compound & symmetry & case & method & remark & net spin moment [μ_B/atom] & measured \\
\hline
MnAu$_{2}$ intermetallic & C2/m & - & optPBE-vdW & - & 0.00 & MnAu2 (I4/mmm): saturation moment per atom 1.16 μB (in a saturating field, field-induced ferromagnetic state, above 20 kOe) \\
HfFe$_{4}$Cu intermetallic & F$\bar{4}$3m & - & PBEsol & - & 0.99 & - \\
LuFeZn$_{4}$ intermetallic & F$\bar{4}$3m & - & HSE06 & doubtful: the run may have ended in a false, metastable or unconverged electronic or spin state & 0.25 & - \\
cesium europium telluride CsEuTe$_{2}$ & P6$_{3}$/mmc & +2.4% uniaxial strain along [0001], other dimensions held & r2SCAN & - & 1.51 & - \\
W$_{5}$Mo$_{4}$Fe intermetallic & P4/mmm & on the lattice of Nb5Mo4Fe & MS-PBEl & - & 0.22 & - \\
manganese aluminum telluride Mn$_{3}$AlTe$_{6}$ & Pm & at 1.5 GPa & HSE06 & - & 1.21 & - \\
NiGaSi$_{2}$O$_{6}$ & R3 & R3 order with 23% unlike pairs & r2SCAN & - & 0.20 & - \\
CuFeBi & P4/nmm & - & LDA & - & 0.80 & - \\
cadmium manganese sulfide CdMnS$_{2}$ & Cm & - & SCAN & - & 0.00 & - \\
CuFeBr$_{2}$I$_{2}$ & P1 & +2% biaxial strain in the (001) plane, other dimensions held & PBEsol & - & 0.00 & - \\
vanadium telluride VTe & Cmcm & +2% biaxial strain in the (001) plane, other dimensions held & PBEsol & - & 0.00 & - \\
iron silicide Fe$_{2}$Si & P$\bar{3}$m1 & -0.8% uniaxial strain along [0001] & PBEsol & - & 0.67 & - \\
Ca2V2S3O3 & Fmm2 & - & PBEsol & not the ground state & 0.19 & - \\
Co$_{6}$CuAu intermetallic & P2/m & - & r2SCAN & - & 1.39 & - \\
Co$_{7}$Pd intermetallic & P$\bar{6}$m2 & - & LDA & - & 1.44 & - \\
Ti$_{8}$Co$_{6}$PdPt intermetallic & P2/m & - & PBEsol & doubtful & 0.14 & - \\
Fe$_{6}$PtPdNi$_{2}$ intermetallic & P4mm & - & HISS & - & 2.06 & - \\
Hf2MnS4 & C2/m & - & r2SCAN-L & - & 0.56 & - \\
lanthanum manganese silicide LaMnSi$_{2}$ & Cmcm & - & PBEsol+SOC & - & 0.46 & saturation moment per atom 0.45 μB (powder, 4.2 K, magnetisation extrapolated to infinite field) \\
MnGe4Te5 & I4 & - & LDA & not the ground state & 0.50 & - \\
FeCuNi3 & Imm2 & - & HSE06 & - & 1.08 & - \\
Hf$_{2}$IrRhCo$_{2}$Ga$_{2}$ & P$\bar{4}$m2 & - & r2SCAN & - & 0.25 & - \\
Co7Ir & P4/mmm & - & vdW-DF-C09 & - & 1.56 & - \\
Fe5Sn & P-3m1 & - & PBEsol+SOC & - & 1.86 & - \\